First-principles data

crystal, symmetry, case, expt., method, remark, result
Ag2CoPb, Fm-3m, -, -, PBE, not the ground state, atomic volume 19 Å³ per atom
HgZnPt2F12, P-1, -, -, PBEsol, -, Θ_D (elastic) 249.9 K
La2SSe2, P-6m2, ε_biax = -1.2% in the (10-10) plane, -, PET-MAD-S 1.6+D3(BJ) (machine-learned potential), -, E_strain 1.940 meV/atom; ⟨σ_∥⟩ (tension positive) -0.725 GPa
Ag, -, at 12 GPa, Ag (Fm-3m) at ambient pressure: volume 16.87 Å³/atom (diffraction), PET-MAD-S 1.6 (machine-learned potential), -, atomic volume 16 Å³ per atom
KMgBi, P4/nmm, -, -, revTPSS, doubtful, harmonic average of the effective mass of holes over crystal directions 0.168 m_e
HfMoN2, P-6m2, -, -, r2SCAN, -, frequency of the lowest Γ-point optical mode (negative values denote imaginary frequencies) 78.55 cm^-1
MgZn3S4, Pmm2, +2% biaxial strain in the (001) plane, -, PBE, -, longest Zn–X distance (X = first-shell neighbor) 2.386 Å; lattice strain perpendicular to the (001) planes -2.503 %
ZnSc2Se4, -, nanosheet, -, r2SCAN, -, VBM depth below vacuum 5.6 eV
Zr2SSe2Te, -, nanosheet, -, WC, doubtful, DOS within ~0.2 eV of E_F 0.107 states/eV per atom
α-Cs3Sb2Cl9, P321, ε_biax = -2.25% in the (11-20) plane, -, BLYP, doubtful: the result may have an error that comes from the set-up or the analysis, electron band mass 0.92 m_e
InSe, -, "nanosheet, uniaxial Δa/a_0 = +4% at fixed transverse dimensions, with a the shortest lattice vector", -, HSE06, -, VBM depth below vacuum 5.8 eV
InSc4N5, R-3m, -, -, PBE, -, harmonic average of the effective mass of holes over crystal directions 0.400 m_e; arithmetic mean of the Voigt and Reuss shear moduli 128.8 GPa; E_Hill 315.6 GPa; elastic stiffness constant C11 389.4 GPa; elastic stiffness constant C12 101.5 GPa
MoCo3Ge4, R3, -, -, MACE-MPA-0 (machine-learned potential), -, bulk modulus K 154 GPa
NaCrSe2, R-3m, -0.75% uniaxial deformation along [1-100], "unstrained NaCrSe2 (R-3m): ordered moment 2.3 μB (for Cr, neutron diffraction)", PBEsol, -, largest on-site spin moment 2.789 Bohr magnetons; E_strain 0.367 meV/atom; stress along the uniaxial loading direction (positive for tension) -0.676 GPa
InP, -, ε_biax = -1% in the (001) plane, unstrained InP (F-43m): volume 25.41 Å³/atom (diffraction), CHGNet 0.3.0 (machine-learned potential), -, atomic volume 26 Å³ per atom
LiCr2InF8, I422, ε_biax = +1.2% in the (001) plane, -, PBE, -, electron band mass 0.73 m_e
YSc2In2N5, Imm2, ε_biax = -2% in the (001) plane, -, LDA, doubtful, "orientationally averaged electronic relative permittivity ε_r,∞ 9.874; directionally averaged long-wavelength refractive index 3.142"
MgCo4S6, R-3, -, -, PBE, -, DOS within ~0.4 eV of E_F 0.540 states/eV per atom
Zr3Ge2SiN8, Pm, -, -, r2SCAN, -, mass density 4.614 g/cm³; average nearest-neighbor distance 1.876 Å; unit-cell parameter a 8.344 Å; lattice parameter b 3.231 Å; lattice parameter c 8.345 Å; conventional-cell β 116.6 °
La3AgSiS7, P63, -, "volume 22.67 Å³/atom (293 K, diffraction)", MACE-MPA-0 (machine-learned potential), -, atomic volume 23 Å³ per atom
MgZnGe2O6, R3, with the lattice vectors of MgZnSn2O6, -, GW (G0W0@PBE), -, theoretical minimum direct band gap 3.528 eV
MgSiO3, Cm, -, "MgSiO3 (Pbca): electronic permittivity 2.66 (along c, 60 K, polarised infrared reflectance); MgSiO3 (enstatite): refractive index 1.65 (approximate average index)", PBEsol, -, "frequency of the lowest Γ-point optical mode (negative values denote imaginary frequencies) 33.91 cm^-1; orientationally averaged electronic relative permittivity ε_r,∞ 3.275; directionally averaged long-wavelength refractive index 1.810"
NiCu2Zn, P4/mmm, -, -, optB86b-vdW, -, ΔH_f -0.1 eV atom⁻¹
NbRu2Al, Fm-3m, -, -, PET-MAD-S 1.6 (machine-learned potential), -, arithmetic mean of the Voigt and Reuss shear moduli 113.5 GPa; E_Hill 288.8 GPa; elastic stiffness constant C11 384.1 GPa; elastic stiffness constant C12 124.5 GPa; elastic stiffness constant C44 103.8 GPa; ν_H 0.272
Hf2CoNi3Si4, C222, "+1.5% (001) biaxial strain, out-of-plane dimension fixed", -, SevenNet-0 (machine-learned potential), -, E_strain 7.224 meV/atom; ⟨σ_∥⟩ (tension positive) 5.503 GPa
FeCoPdNi, Pmmm, ε_biax = -3% in the (100) plane, -, CHGNet 0.3.0 (machine-learned potential), -, atomic volume 12 Å³ per atom
MgZnSe2, R3m, -, -, PBEsol, -, harmonic average of the effective mass of holes over crystal directions 0.299 m_e; arithmetic mean of the Voigt and Reuss shear moduli 19.87 GPa; E_Hill 53.19 GPa; elastic stiffness constant C11 87.02 GPa; elastic stiffness constant C12 40.34 GPa
Pt, -, -, volume 15.09 Å³/atom (diffraction), EAM (force field), -, atomic volume 15 Å³ per atom
Re2S3Se, Pm, on the lattice of W2S3Se, -, r2SCAN+rVV10, -, DOS within ~0.4 eV of E_F 0.379 states/eV per atom
ZrSSe, P3m1, -, -, PET-OMat-S+D3(BJ) (machine-learned potential), -, arithmetic mean of the Voigt and Reuss shear moduli 27.09 GPa; E_Hill 66.41 GPa; elastic stiffness constant C11 122.0 GPa; elastic stiffness constant C12 29.66 GPa; elastic stiffness constant C13 13.06 GPa; elastic stiffness constant C33 48.85 GPa
Sr2MnReSb4, I-4m2, on the lattice of Sr2MnReBi4, -, LDA, -, net magnetization 0.3 μB per atom
TaMoS3Se, P3m1, -, -, PBE+D3(BJ), -, ΔH_f -1.0 eV atom⁻¹